Simulation summary

[r²SCAN] Zn3O2 (space group C2221): formation energy = -1.27 eV per atom
[r2SCAN+U] Ni2Ge3O6(CO3)2 (space group C2/m): density = 4.58 g/cm³, energy above competing phases = 177 meV/atom
[PBEsol+DMFT at 600 K with a fixed double counting] HfCoP (space group Pnma): magnetic ions' share of the states at the poorer edge of the gap by DMFT, taken as 0 if there is no gap or a wide band sets it = 0.00 %
[r²SCAN] strontium bromide (SrBr2) (space group P42/mnm): volume = 39.3 Å³ per atom; vs expt.: SrBr2 (P4/n): volume 32.22 Å³/atom (diffraction)
[r²SCAN] Mg2(CH2O2N)(BO3) (space group Ama2): bulk modulus = 49 GPa
[r²SCAN] CaGeP (space group P4/nmm): volume = 22.8 Å³ per atom
[r²SCAN] SrO2 (space group P63/mmc): formation energy = -1.89 eV per atom; vs expt.: SrO2 (I4/mmm): formation enthalpy -633.4 kJ/mol (298 K)
[r²SCAN] Zn3Sb2As4 (space group P21): density = 5.43 g/cm³, energy above competing phases = 3 meV/atom, cohesive energy = 2.51 eV/atom
[r²SCAN] PbYF7 (space group P21): mass that the first step gives off as F2 = 4.4 %
[r²SCAN] KBaSr4Ti4V2N12 (space group P4mm): magnetic moment = 0.00 μB per atom
[r2SCAN+rVV10] Mn3ZrS5 (space group P2/c): formation energy = -1.32 eV per atom
[r2SCAN+rVV10] Bi2NbO5 (space group P-1): density = 8.24 g/cm³, energy above competing phases = 31 meV/atom, cohesive energy = 5.28 eV/atom, states at Fermi level = 0.03 per eV per atom